Simulation summary

antiperovskite Lu3InN (Pm-3m)
functional: GGA-PBEsol
density: 11.03 g/cm3
average nearest-neighbor distance: 2.500 Å
a-axis length: 4.617 Å
average distance from the Lu site to its 2 nearest neighbors: 2.308 Å
experimental value: a = 4.671 Å (experimental value quoted from earlier work)

Au2Ge (Fd-3m)
functional: GGA-PBE
density: 12.86 g/cm3
average nearest-neighbor distance: 2.932 Å
a-axis length: 7.841 Å
average distance from the Ge site to its 16 nearest neighbors: 3.287 Å

MnS2 (Fd-3m)
functional: rev-vdW-DF2
density: 3.777 g/cm3
average nearest-neighbor distance: 2.322 Å
a-axis length: 9.426 Å
shortest interatomic distance involving Mn: 2.322 Å
experimental value: MnS2 (hauerite, Pa-3): density 3.46 g/cm³ (from specific gravity)

CuLiF₂ (P4/mmm, tetragonal)
functional: GGA-PBE
density: 4.060 g/cm3
average nearest-neighbor distance: 2.056 Å
a-axis length: 3.285 Å
unit-cell edge length c: 4.111 Å
average distance from the F site to its 6 nearest neighbors: 2.234 Å

pyrochlore Hf₂Y₂O₇ (Fd-3m, cubic), uniaxially strained by -0.5% along [110]
functional: GGA-PBE
density: 7.435 g/cm3
average nearest-neighbor distance: 2.125 Å
smallest first-neighbour distance of yttrium: 2.269 Å
longest Y bond length in the first coordination shell: 2.523 Å
mean lateral strain ε_lat: 0.134 %

WZrO₅ (Pmm2, orthorhombic)
functional: GGA-PBE
density: 6.007 g/cm3
average nearest-neighbor distance: 1.888 Å
a-axis length: 3.846 Å
b lattice parameter: 8.203 Å
unit-cell edge length c: 6.223 Å
average distance from the Zr site to its 5 nearest neighbors: 2.071 Å

Ti (Im-3m, cubic)
functional: LDA
density: 5.010 g/cm3
a-axis length: 3.166 Å
experimental value: density 4.32 g/cm³ (β, high-temperature phase, measurement temperature unclear), a = 3.31 Å (β, bcc, high-temperature phase)

GaInSbAs (R3m, rhombohedral)
functional: GGA-PBE
density: 5.279 g/cm3
average nearest-neighbor distance: 2.665 Å
a-axis length: 4.389 Å
unit-cell edge length c: 43.14 Å
average distance from the Sb site to its 4 nearest neighbors: 2.724 Å

MgLaAlO4 (I4mm)
functional: r²SCAN
density: 5.027 g/cm3
average nearest-neighbor distance: 1.876 Å
a-axis length: 3.822 Å
unit-cell edge length c: 11.50 Å
average distance from the Al site to the atoms in its nearest-neighbour shell: 1.805 Å

Ga4SeS3 (P-6m2)
functional: PBE+D3(BJ)
density: 4.196 g/cm3
average nearest-neighbor distance: 2.387 Å
a-axis length: 3.650 Å
unit-cell edge length c: 31.15 Å

Co₁₁Ta₅ (P4mm, tetragonal)
functional: GGA-PBEsol
density: 13.26 g/cm3
average nearest-neighbor distance: 2.537 Å
a-axis length: 3.699 Å
unit-cell edge length c: 14.22 Å
average distance from the Ta site to its 12 nearest neighbors: 2.595 Å

CoS (P6₃/mmc, hexagonal)
functional: GGA-PBEsol
density: 5.298 g/cm3
average nearest-neighbor distance: 2.098 Å
a-axis length: 3.515 Å
unit-cell edge length c: 15.99 Å
average distance from the Co site to the atoms in its nearest-neighbour shell: 2.114 Å
experimental value: CoS (amorphous): density 5.45 g/cm³

WSiC₂ (P-4m2, tetragonal)
functional: GGA-PBE
density: 8.196 g/cm3
average nearest-neighbor distance: 1.954 Å
a-axis length: 3.158 Å
unit-cell edge length c: 4.792 Å
average distance from the W site to its 4 nearest neighbors: 2.044 Å

AsPN2I4 (Cm)
functional: PBE+D3(BJ)
density: 3.908 g/cm3
average nearest-neighbor distance: 2.086 Å
a-axis length: 7.890 Å
b lattice parameter: 14.17 Å
unit-cell edge length c: 4.876 Å
β angle of the conventional unit cell: 90.56 deg

ScKF₄ (I-4m2, tetragonal)
functional: r²SCAN
density: 2.750 g/cm3
average nearest-neighbor distance: 2.050 Å
a-axis length: 7.687 Å
unit-cell edge length c: 3.272 Å
average distance from the Sc site to its 4 nearest neighbors: 1.935 Å

Mg3Sn2O5 (I4/mmm)
functional: GGA-PBEsol
density: 4.670 g/cm3
average nearest-neighbor distance: 2.102 Å
a-axis length: 3.040 Å
unit-cell edge length c: 30.04 Å
average distance from the Sn site to its 6 nearest neighbors: 2.471 Å